Computed values

MgZnO2 [P3m1], -1% biaxial strain in the (10-10) plane by DFT (r2SCAN) (remark: without LO-TO splitting) → highest-frequency Γ mode without LO–TO splitting 678 cm⁻¹
monoclinic HfZrO4 (hafnium zirconate) [Pc], -3% (001) biaxial strain by HSE06@PBE → calculated lowest direct bandgap 6.068 eV
trigonal HgCdSe2 [P3m1] by PET-OMat-S+D3(BJ) (machine-learned potential) → average volume per atom 29.2 A^3/atom
tetragonal Ba2FeNbO6 (barium ferroniobate) [P4/mmm], -2% (110) biaxial strain by DFT-PBEsol (remark: not the ground state) → average volume per atom 12.8 A^3/atom
BaSrHf2O6 [P4/mmm], at 6 GPa by SevenNet-0 (machine-learned potential) → average volume per atom 14.0 A^3/atom
trigonal TiSiC2 [P3m1] by DFT-PBEsol → electron band mass 0.87 m_e
rhombohedral SnNiI6 [R3] by DFT (LDA) (remark: doubtful: it includes the strain energy of another functional's geometry) → formation energy from the elements -0.57 eV atom⁻¹
MgCd3O4 [P3m1] by DFT-PBEsol → formation energy from the elements -1.41 eV atom⁻¹
monoclinic NbLaBa2O6 [C2/m], -3% (100) biaxial strain by DFT-PBEsol → longest La bond length in the first coordination shell 2.444 Å, perpendicular strain ε⊥ along the (100) normal 2.433 %
dhcp aluminium, starting from the P63/mmc structure by DFT-PBEsol → average DOS within approximately ±0.2 eV of the Fermi level 0.404 states/eV per atom, GH 30.84 GPa, E_VRH 82.20 GPa, E − E_fcc 14.36 meV atom⁻¹ [experiment: Al (Fm-3m): Young's modulus 71 GPa (350 K); Al (fcc, Fm-3m): shear modulus 25 GPa (298 K)]
hexagonal NiCoPd2 [P-6m2] by SevenNet-0 (machine-learned potential) (remark: without LO-TO splitting) → highest-frequency Γ mode without LO–TO splitting 256 cm⁻¹
FeOCl-type zirconium nitride bromide, -1.6% (001) biaxial strain by MACE-MPA-0+D3(BJ) (machine-learned potential) → average volume per atom 20.8 A^3/atom [experiment: unstrained ZrNBr (Pmmn): volume 21.37 Å³/atom (diffraction)]
B2 MgLi by DFT (LDA) → B0 29 GPa
trigonal GaAlN2 [P3m1], -0.5% uniaxial deformation along [1-100] by DFT-PBE → direction-averaged hole mass mh (harmonic mean) 0.640 m_e, energy difference ΔE with respect to the unstrained lattice 0.246 meV atom⁻¹, σ (uniaxial, tension positive) -1.484 GPa
InAl3O6 [R3], +3% biaxial strain in the (11-20) plane, other dimensions held by SevenNet-0+D3(BJ) (machine-learned potential) → energy difference ΔE with respect to the unstrained lattice 22.71 meV atom⁻¹, avg. in-plane stress (+ = tension) 11.96 GPa
rock-salt LiCl [Fm-3m] by hybrid DFT (HSE06) → calculated E_gap 7.98 eV [experiment: band gap 9.4 eV (NaCl structure)]
monoclinic Zn5FeO6 [Cm] by hybrid DFT (HSE06) → magnetic moment 0.34 μB/atom
orthorhombic Hf3SiO8 [Cmmm] by GW (G0W0@PBEsol) → calculated lowest direct bandgap 4.526 eV
trigonal MoWTa2P4 [P3m1] by DFT (r2SCAN) → lattice parameter along the a axis 3.276 Å, lattice parameter c 13.00 Å, crystallographic density Dx 10.52 g/cc, average nearest-neighbour interatomic distance 2.486 Å
monoclinic SnSi7 [Pm] by PET-MAD-S 1.6 (machine-learned potential) → average volume per atom 21.7 A^3/atom
SrMnO3 [Pm-3m] by HSE03 (remark: not the ground state) → maximum local spin moment 2.761 μ_B [experiment: ordered moment 2.6 μB (for Mn, 77 K, neutron diffraction)]
trigonal SnSi5C4Ge2 [P3m1], +1.2% uniaxial deformation along [1-100] by PET-OMat-S (machine-learned potential) → average volume per atom 14.6 A^3/atom
rhombohedral AlGaO3 [R-3] by DFT-PBE → lattice parameter along the a axis 4.934 Å, lattice parameter c 13.41 Å, crystallographic density Dx 5.099 g/cc, average nearest-neighbour interatomic distance 1.901 Å, d_min(Ga–first shell) 1.935 Å, longest Ga bond length in the first coordination shell 2.130 Å
orthorhombic Ta2Se5 [Cmmm] by DFT-PBE (remark: doubtful: the average over energy may be far from the value at the Fermi level itself, and can even change the other way) → average DOS within approximately ±0.2 eV of the Fermi level 0.604 states/eV per atom